First-principles data

Calculations on NiAg2In [I4/mmm] with MACE-MPA-0 (machine-learned potential) (remark: without LO-TO splitting) yield a top zone-centre optical mode of 161 cm-1.

Calculations on BaZn2As2 [P4/mmm] with DFT (PBEsol) yield a Drude ħω_p (rms average over x, y and z) of 4.934 eV, a basal-plane Drude plasma energy ħω_p of 3.542 eV, a c-axis Drude plasma frequency of 6.924 eV, a directionally averaged resistivity–mean free path product of 18.68 10⁻¹⁶ Ω m², a bulk resistivity × MFP, basal plane of 28.50 10⁻¹⁶ Ω m² and a bulk resistivity × MFP, c direction of 11.06 10⁻¹⁶ Ω m².

With MVS, we obtain for SnPt2S4Se2 [P3m1] an electron band mass of 0.51 m0.

With DFT (PBEsol), we obtain for Ga2B2N3Sb [R3m] a N(E) within ~0.2 eV of EF of 0.126 states/eV per atom.

Calculations on Ta2HfSnSe8 [C2/m] with MS1 (remark: doubtful: it includes the strain energy of another functional's geometry) yield a ΔHf of -0.74 eV atom⁻¹.

With HSE06 hybrid DFT, we obtain for Ga2NP [Pmn21] a computed band-gap energy of 0.35 eV.

With HSE06 hybrid DFT, we obtain for Co2NiAl3 [C2/m] a computed band-gap energy of 0.00 eV.

Calculations on Hg4SSeTe2 [I-42m] (uniaxial strain ε = +2.4% along [110]) with DFT (PBEsol) yield a volume of 30.8 Å³ per atom.

Calculations on GaPS3Se [P1] with r2SCAN+D3(BJ) yield an average ε∞ of 5.465 and a zero-frequency electronic refractive index (directional average) of 2.338.

With DFT (PBEsol), we obtain for Ca4Au4Bi3As [Imm2] a N(E) within ~0.4 eV of EF of 0.217 states/eV per atom.

Calculations on CsRbLi2Mg2O4 [Cm] with AM05 (remark: doubtful: it includes the strain energy of another functional's geometry) yield an enthalpy of mixing ΔH_mix from the C2/m end members CsLiMgO2 and RbLiMgO2 of 3.286 meV/atom.

Calculations on InGa3Al2P6 [P3m1] with r2SCAN+D4 yield an electron band mass of 0.35 m0.

With HSE06 hybrid DFT, we obtain for orthorhombic VIr (uniaxial strain ε = -1.2% along [010]) a lowest optical phonon frequency at Γ (imaginary shown as negative) of 132.6 cm-1.

With HSEsol, we obtain for InGaAlSbP4 [Pm] a volume of 22.6 Å³ per atom.

With r2SCAN meta-GGA, we obtain for SrPtZn2 [R-3m] a ΔHf of -0.60 eV atom⁻¹.

With PET-OMAD-S (machine-learned potential), we obtain for Cd4SSe2Te [P-4m2] (at 4 GPa) (remark: without LO-TO splitting) a top zone-centre optical mode of 286 cm-1.

Calculations on Ca6Mg2Cu3Ag [I4mm] with DFT (PBEsol) yield a volume of 24.7 Å³ per atom.

With r2SCAN meta-GGA, we obtain for ordered In0.8Al0.2P [I-4m2] a volume of 24.6 Å³ per atom.

Calculations on Lu2RhNi3 [R-3m] with r2SCAN+rVV10 yield a volume of 14.8 Å³ per atom.

Calculations on Sn4PbGeSi2 [I-4] with r2SCAN meta-GGA yield a N(E) within ~0.4 eV of EF of 0.052 states/eV per atom, a highest Γ-point phonon frequency of the simulation cell of 341.8 cm-1 and an enthalpy of mixing ΔH_mix from the I-42d end members Sn2GeSi and Sn2PbSi of 16.16 meV/atom.

Calculations on Si2STe3 [Cm] with vdW-DF2 yield a directionally averaged hole effective mass (harmonic mean) of 1.690 m0 and a highest Γ-point phonon frequency of the simulation cell of 464.5 cm-1.

With DD-r2SCANH+SOC, we obtain for zinc-blende GaN a computed band-gap energy of 3.47 eV. Experimentally, it has a band gap of 3.23 eV (zincblende, direct, modulated photoreflectance).

With DFT-LDA, we obtain for ScAlO3 [Pm-3m] a ΔHf of -3.25 eV atom⁻¹.

Calculations on scheelite CaWO4 (-0.75% (001) biaxial strain) with DFT (PBEsol) (remark: without LO-TO splitting) yield a top zone-centre optical mode of 909 cm-1. Experiment gives unstrained CaWO4 (I41/a) a highest zone-centre phonon of 911 cm⁻¹ (room-temperature Raman scattering).

With MACE-MPA-0 (machine-learned potential), we obtain for LaZrCo2Pb2 [P-3m1] a polycrystalline shear modulus in the Voigt-Reuss-Hill approximation of 47.30 GPa, a Young's modulus (Voigt–Reuss–Hill average) of 120.5 GPa, a C11 of 177.9 GPa, a C12 of 65.33 GPa, a C13 of 58.65 GPa and a C33 of 105.1 GPa.

Calculations on CaPdAl6 [P4/mmm] with DFT (PBEsol) yield a bulk modulus B0 of 80 GPa.

With r2SCAN+D3(BJ)-ATM, we obtain for Cu2ZnSnS2Se2 [Fmm2] a ΔHf of -0.54 eV atom⁻¹.

With r2SCAN meta-GGA, we obtain for alpha-Hf (+1% (10-10) biaxial strain) a computed band-gap energy of 0.00 eV. Experiment gives unstrained Hf (hcp, P63/mmc) a band gap of 0 eV (a metal, no gap).

Calculations on ordered Zn0.625Hg0.375S [P3m1] with PET-OMat-S (machine-learned potential) yield a lowest optical phonon frequency at Γ (imaginary shown as negative) of 19.83 cm-1.

With DFT (PBEsol), we obtain for Cs2MgI2Cl2 [I4/mmm] (-2.25% uniaxial strain along [100], other dimensions held) (remark: without LO-TO splitting) a top zone-centre optical mode of 212 cm-1.

Calculations on AlLa [Pm-3m] with r2SCAN meta-GGA (remark: without LO-TO splitting) yield a top zone-centre optical mode of 191 cm-1.

With SevenNet-l3i5 (machine-learned potential), we obtain for PtS [P42/m] (+1.5% (001) biaxial strain) a strain-induced change in total energy of 4.288 meV/atom and a mean biaxial stress (tension positive) of 2.547 GPa.